Computed values

PET-OMAD-S (machine-learned potential) run on Mg₂Cd₂S₃Se (space group Cmmm, No. 65), ε_biax = -1% in the (010) plane finished: lowest optical-branch frequency at the BZ center (negative for an imaginary mode) = 59.88 cm^-1
AM05 run on NaCd₃ (space group Pm3̄m, No. 221) finished: B_0 = 40 GPa
GGA-PBE run on Cd₄Sn₂SiGeO₁₂ (space group R3̄, No. 148) finished: ΔE_f = -1.46 eV/atom
GGA-PBEsol run on Ag₅Cl₃Br₂ (space group Immm, No. 71) finished: ΔE_f = -0.40 eV/atom
r2SCAN+rVV10 run on CoSe (space group P6₃mc, No. 186), pressurized to 3 GPa finished: DOS within ~0.2 eV of E_F = 0.721 states/eV per atom, average Fermi velocity = 3.828 10⁵ m/s
GGA-PBE run on FeNi3Si2 (space group P-3m1), at 6 GPa finished: volume change = -2.834 %
DFT-LDA run on CdCoO2 (space group R3m) (remark: not the ground state) finished: average Fermi velocity = 1.061 10⁵ m/s, highest spin magnetic moment among all atomic sites = 2.426 μB
r²SCAN run on SnSTe, 2D sheet finished: DOS within ~0.2 eV of E_F = 0.257 states/eV per atom, mean in-plane stiffness (2D Young's modulus) = 33.79 N/m
GGA-PBE run on In5ScN6 (space group Pmm2) finished: ΔE_f = -0.15 eV/atom
revTPSS run on Sc₂Cd₃SnO₈ (space group Cm, No. 8), [001] axis strained by +3%, remaining dimensions unchanged finished: electron effective mass = 0.29 m₀
PBE0 run on Ga₃Al₂As₅ (space group I4̄m2, No. 119) finished: computed lowest direct band-gap energy E_dir = 1.991 eV [expt.: Al0.40Ga0.60As (alloy, F-43m): band gap 1.92 eV (film, 296 K, band-edge photoluminescence peak energy, composition by AES)]
PET-OMAD-S (machine-learned potential) run on Pb₃CdSSe₃ (space group R3m, No. 160), ε_biax = -2% in the (0001) plane finished: elastic strain energy = 4.085 meV/atom, avg. in-plane stress (+ = tension) = -1.277 GPa
GFN1-xTB (tight binding) run on bcc W finished: V/N = 17.1 Å³ per atom [expt.: volume 15.85 Å³/atom (298 K, diffraction)]
GGA-PBEsol run on TiBiFe₂O₆ (space group R3, No. 146) (remark: not the ground state) finished: V/N = 11.5 Å³ per atom
HSE06@PBE run on CsH2AsO4 (space group P21/m), -0.5% uniaxial strain along [100] finished: computed lowest direct band-gap energy E_dir = 5.814 eV
GGA-PBE run on FeCo2NiB4 (space group Pm), at 16 GPa finished: highest spin magnetic moment among all atomic sites = 0.000 μB